{"formula": "Ca4Hf3O10", "sg": "I4/mmm", "xc": "SCAN0", "calculated minimum direct energy gap [eV]": 6.676}
{"formula": "Zn2MgCd3Se5Te", "sg": "#8", "case": "+0.75% [100]/[010] shear strain", "xc": "HSE06", "calculated minimum direct energy gap [eV]": 1.861, "strain-induced change in total energy [meV per atom]": 0.068, "shear stress [GPa]": 0.104}
{"formula": "Ge2N2O", "sg": "#36", "case": "+2% [010] uniaxial strain, lateral dimensions fixed", "xc": "PBEsol", "calculated minimum direct energy gap [eV]": 2.795}
{"formula": "Al4InAsSb4", "sg": "#44", "xc": "HSE06", "calculated minimum direct energy gap [eV]": 1.657}
{"formula": "Sn2GeSi", "sg": "I-42d", "xc": "HSE06", "calculated minimum direct energy gap [eV]": 0.608}
{"formula": "C14H4S12", "sg": "#2", "case": "(010) plane strained biaxially by +1.2%", "xc": "N12-SX", "calculated minimum direct energy gap [eV]": 2.137}
{"formula": "InAu5S4", "sg": "#2", "case": "same cell size and shape as Au5BiS4", "xc": "OFR2", "remark": "doubtful: the gap is so narrow that the bands may be crossed or inverted", "calculated minimum direct energy gap [eV]": 0.258}
{"formula": "Mo4S6TeSe", "sg": "#6", "xc": "HSE06+D3(BJ)", "calculated minimum direct energy gap [eV]": 1.415}
{"formula": "rock-salt RaO", "xc": "HSEsol", "calculated minimum direct energy gap [eV]": 2.872, "G_H [GPa]": 34.35, "isotropic Young's modulus in the Voigt–Reuss–Hill (VRH) scheme [GPa]": 89.39, "single-crystal elastic constant C11 [GPa]": 128.1, "single-crystal elastic constant C12 [GPa]": 48.23, "single-crystal elastic constant C44 [GPa]": 31.06}
{"formula": "AlBN2", "sg": "#160", "xc": "DSH", "calculated minimum direct energy gap [eV]": 6.141}
{"formula": "SnS2", "sg": "#14", "case": "(100) plane strained biaxially by -2%", "observed": "unstrained SnS2 (CdI2 type (C6), P-3m1): smallest direct gap = 2.88 eV (direct transition, optical absorption)", "xc": "HSE06+D3", "calculated minimum direct energy gap [eV]": 3.062, "strain-induced change in total energy [meV per atom]": 2.792, "average in-plane stress (tensile positive) [GPa]": -0.722}
{"formula": "C2H12F6N6Ti", "sg": "#12", "xc": "r²SCAN-L", "calculated minimum direct energy gap [eV]": 2.998}
{"formula": "PtSn2TiSe8", "sg": "#10", "case": "same cell size and shape as ZrSn2PtSe8", "xc": "r²SCAN+rVV10", "calculated minimum direct energy gap [eV]": 0.326}
{"formula": "RbPH", "sg": "P1", "case": "on the lattice of CsPH", "xc": "RS-DDH", "calculated minimum direct energy gap [eV]": 3.815}
{"formula": "Cu2Sc2SiGeSe8", "sg": "C2", "xc": "HSE06", "calculated minimum direct energy gap [eV]": 2.179}
{"formula": "Bi2SrO4", "sg": "#166", "xc": "r²SCAN+rVV10", "calculated minimum direct energy gap [eV]": 2.848}
{"formula": "tetragonal TiCaO3 perovskite", "observed": "TiCaO3 (orthorhombic perovskite, Pnma): smallest direct gap = 3.5 eV (Gamma-Gamma, approximate)", "xc": "evGW0@r²SCAN", "calculated minimum direct energy gap [eV]": 4.436}
{"formula": "Ca3SiO5", "sg": "#140", "xc": "r²SCAN", "calculated minimum direct energy gap [eV]": 4.717}
{"formula": "ilmenite-type TiZnO3", "case": "(0001) plane strained biaxially by +2%", "observed": "unstrained TiZnO3 (R-3): band gap = 3.1 eV", "xc": "HSE06", "calculated minimum direct energy gap [eV]": 4.811, "strain-induced change in total energy [meV per atom]": 10.26, "average in-plane stress (tensile positive) [GPa]": 8.410}
{"formula": "C8H9NOS", "sg": "#2", "case": "pressurized to 1.5 GPa", "xc": "rVV10", "calculated minimum direct energy gap [eV]": 3.213}
{"formula": "Ta2SnO6", "sg": "C2/c", "case": "-4.5% biaxial strain in the (010) plane, other dimensions held", "xc": "HSE06", "calculated minimum direct energy gap [eV]": 2.795, "harmonic mean of the directional hole effective masses [m_0]": 0.877, "average in-plane stress (tensile positive) [GPa]": -14.99}
{"formula": "RbLi2YCl6", "sg": "R-3", "xc": "DD-RSH-CAM", "calculated minimum direct energy gap [eV]": 9.069}
{"formula": "monoclinic CaGe2O5", "case": "+1.8% [100]/[010] shear strain", "xc": "PBEsol0", "calculated minimum direct energy gap [eV]": 5.306}
{"formula": "Cs2SiH6", "sg": "#225", "xc": "M08-SO", "calculated minimum direct energy gap [eV]": 5.519}
{"formula": "SnSr2O4", "sg": "#14", "case": "+1.6% [010] uniaxial strain, lateral dimensions fixed", "observed": "unstrained SnSr2O4 (Cmce): optical gap = 4.6 eV (roughly, at an unstated temperature, by optical absorption)", "xc": "PBE0", "calculated minimum direct energy gap [eV]": 4.724}
{"formula": "guanajuatite (Bi2Se3)", "case": "(001) plane strained biaxially by -0.75%", "observed": "unstrained Bi2Se3 (tetradymite, R-3m): band gap = 0.27 eV (298 K)", "xc": "GW (G0W0@r²SCAN)", "calculated minimum direct energy gap [eV]": 1.490}
{"formula": "Sr2ZrO2Se2", "sg": "I4/mmm", "xc": "mBEEF", "calculated minimum direct energy gap [eV]": 2.494}
{"formula": "ZnPbTe2", "sg": "#156", "xc": "B1WC", "calculated minimum direct energy gap [eV]": 1.751}
{"formula": "HCl", "sg": "#62", "case": "pressurized to 1.5 GPa", "xc": "HSE06+D3", "calculated minimum direct energy gap [eV]": 7.416, "harmonic mean of the directional hole effective masses [m_0]": 1.382}
{"formula": "Hf2CaBa3O8", "sg": "#164", "case": "same cell size and shape as Ba3CaGe2O8", "xc": "HSE06", "calculated minimum direct energy gap [eV]": 5.473}
{"formula": "Cs2GeCl3Br", "sg": "#107", "case": "same cell size and shape as Cs2SnCl3Br", "xc": "PBEsol", "calculated minimum direct energy gap [eV]": 1.736}
{"formula": "X2-Sc2SiO5", "case": "(001) plane strained biaxially by +1.5%", "xc": "TASK", "calculated minimum direct energy gap [eV]": 5.631}